Calculated properties

Within hybrid DFT (HSE06), Ti6InSi (space group P-6m2) is found to have a frequency of the lowest Γ-point optical mode (negative values denote imaginary frequencies) of 141.1 cm⁻¹.
Within PET-OMat-S (machine-learned potential), the Ta-Mo-Ni-Pt compound TaMoNiPt (space group Pmmm) is found to have a frequency of the lowest Γ-point optical mode (negative values denote imaginary frequencies) of 110.2 cm⁻¹.
Within DFT (PBEsol), magnesium cadmium mercury sulfide (MgCd2HgS4) (space group Pm) (+2.4% strain along [001], no Poisson relaxation) (remark: without LO-TO splitting) is found to have a highest-frequency Γ mode without LO–TO splitting of 318 cm⁻¹.
γ-calcium orthosilicate was studied in rigid-ion Morse (force field), where its average volume per atom equals 13.9 A^3/atom. When it is measured, the volume is 13.72 Å³/atom (diffraction).
Within PET-OMAD-S (machine-learned potential), C1 N5 Ti4 V2 (space group P3m1) is found to have a frequency of the lowest Γ-point optical mode (negative values denote imaginary frequencies) of 91.04 cm⁻¹.
Within vdW-DF2, Ca3ZnN2O (space group P4/mmm) is found to have a harmonic mean of the directional hole effective masses of 0.707 m0.
Within r²SCAN-L, Mo2 S7 Se1 Ta2 (space group P3m1) is found to have a DOS near EF (about ±0.4 eV) of 0.341 states/eV per atom.
Within DFT (r2SCAN), lanthanum scandium indium nitride (La2Sc3In2N7) (space group R3m) (remark: without LO-TO splitting) is found to have a highest-frequency Γ mode without LO–TO splitting of 584 cm⁻¹.
Within DFT (PBEsol), Ba2AlTaO6 (space group Fm-3m) (+0.5% uniaxial strain along [001]) is found to have a frequency of the lowest Γ-point optical mode (negative values denote imaginary frequencies) of 133.9 cm⁻¹, a lattice thermal conductivity (κxx + κyy + κzz)/3 at room temperature of 8.722 W/m·K, a phonon thermal conductivity perpendicular to the c-axis at room temperature of 8.832 W/m·K, a c-axis component of the lattice thermal conductivity tensor at room temperature of 8.503 W/m·K and an isotopically pure lattice thermal conductivity κ_pure at room temperature, averaged over x, y and z of 8.754 W/m·K.
Pb3 Se1 Sn1 Te3 (space group P4/mmm) (+3% biaxial strain parallel to (001), zero out-of-plane strain) was studied in GFN1-xTB (tight binding), where its frequency of the lowest Γ-point optical mode (negative values denote imaginary frequencies) equals -116.3 cm⁻¹.
Within hybrid DFT (HSE06), the Li-Ru compound Li3Ru (space group P63/mmc) (remark: doubtful) is found to have an average volume per atom of 14.0 A^3/atom.
lanthanum nickel germanide (LaNiGe) (space group P4/nmm) was studied in hybrid DFT (HSE06), where its average volume per atom equals 21.0 A^3/atom.
strontium scandium copper telluride (SrScCuTe3) (space group Cmcm) was studied in PET-OMAD-S (machine-learned potential), where its bulk modulus equals 42 GPa.
α-diarsenic tritelluride (space group C2/m) (-3% axial strain in the [001] direction) was studied in SevenNet-l3i5+D3(BJ) (machine-learned potential), where its frequency of the lowest Γ-point optical mode (negative values denote imaginary frequencies) equals 36.88 cm⁻¹.
Within r²SCAN+D3(BJ), pyrochlore LHO is found to have a calculated Eg of 4.78 eV. Measurements on La2Hf2O7 (Fd-3m) find a band gap of 5.6 eV (film, photoconductivity).
B2 Ca1 Hf1 O6 (space group R-3c) (-2.4% (0001) biaxial strain) was studied in PBE0+SOC, where its calculated Eg equals 7.70 eV.